Sn<sub>7</sub>S<sub>2</sub>SeTe<sub>4</sub> (R3m, rhombohedral) by DFT-LDA => mean atomic volume 27.5 Å³/atom
NaLiRaSnSe4 (I-4) by r²SCAN => mean atomic volume 29.5 Å³/atom
SrBiSbSnO<sub>6</sub> (R3, rhombohedral) by r²SCAN => max. Γ phonon freq. (computed cell) 649.0 cm⁻¹
vanadium ruthenium germanide VRuGe (P-6m2, hexagonal) by GGA-PBEsol => density of states within about 0.2 eV of the Fermi energy 0.737 states/eV per atom, average v<sub>F</sub> 4.012 10⁵ m/s, Hill shear modulus 70.31 GPa, Young's modulus (Voigt–Reuss–Hill average) 190.8 GPa, C11 392.5 GPa, C12 267.1 GPa
MgZnO2 (P-6m2) by CAM-B3LYP => theoretical min. direct gap 6.915 eV [expt.: MgZnO2 (alloy, P63mc): band gap 4.5 eV (film)]
B8 MgTe by HSE => theoretical electronic band gap 1.51 eV [expt.: MgTe (zincblende, F-43m): band gap 3.4 eV (direct, low temperature)]
magnesium zirconium antimonide MgZrSb (P4/nmm, tetragonal) by PET-OMAD-S (machine-learned potential) => lowest ω<sub>opt</sub>(Γ) (< 0 if imaginary) 88.76 cm⁻¹
intermetallic MnPb<sub>4</sub> (Im-3m, cubic) by r²SCAN => K<sub>0</sub> 43 GPa
SiO<sub>2</sub> (P6<sub>3</sub>22, hexagonal), +1.6% axial strain in the [0001] direction by non-SCC DFTB (tight binding) (remark: without LO-TO splitting) => top zone-centre optical mode 1210 cm⁻¹ [expt.: unstrained SiO2 (P42/mnm): highest zone-centre phonon 966.2 cm⁻¹ (Raman)]
SnPS3 (R-3), -1% uniaxial strain along [11-20] by rVV10 (remark: without LO-TO splitting) => top zone-centre optical mode 518 cm⁻¹
Cs<sub>2</sub>SnBrI<sub>3</sub> (Immm, orthorhombic) by DFT-LDA => K<sub>0</sub> 17 GPa
rubidium potassium iridium chloride Rb<sub>2</sub>KIrCl<sub>6</sub> (I4/m, tetragonal) by PET-MAD-S 1.6 (machine-learned potential) => lowest ω<sub>opt</sub>(Γ) (< 0 if imaginary) 24.84 cm⁻¹